DFT results

[PBEsol] VPt2Si3 [Pmc21], -2.4% biaxial strain in the (001) plane: volume per atom = 13.7 Å^3/atom
[PBE+D3(BJ)] B2NP [Pmm2], at 1.5 GPa: a = 2.820 Å, b-axis lattice constant = 6.479 Å, c lattice constant = 5.022 Å, theoretical density = 2.411 g/cm³, average nearest-neighbor distance ⟨d_NN⟩ = 1.553 Å, shortest B–neighbor distance in the first coordination shell = 1.446 Å
[PBEsol] ZnNiLa [P-62m]: mean density of states in a window of roughly ±0.2 eV centred on E_F = 0.716 states/eV per atom
[r²SCAN] epsilon-FeSi [P213] (remark: without LO-TO splitting): highest Γ-point phonon frequency = 489 cm⁻¹; vs experimental value: highest zone-centre phonon 466 cm⁻¹ (cubic, single crystal, 20 K, infrared reflectivity with Kramers-Kronig analysis)
[PBEsol] CoZnO2 [P3m1], P3m1 order with 33% unlike pairs (remark: doubtful): total magnetic moment per atom = 0.74 μ_B/atom
[CHGNet 0.3.0 (machine-learned potential)] Al2BiLaO6 [I-42m], +1.5% biaxial strain in the (001) plane: volume per atom = 11.3 Å^3/atom
[r²SCAN] ordered MnGa0.5Al0.5 [Pmmm], spins ferromagnetic: total magnetic moment per atom = 1.35 μ_B/atom
[r²SCAN] magnetite (Fe3O4) [Fd-3m], on the lattice of Ga3O4: total magnetic moment per atom = 2.00 μ_B/atom; vs experimental value: unstrained Fe3O4 (magnetite, Fd-3m): saturation moment per atom 0.586 μB (0 K)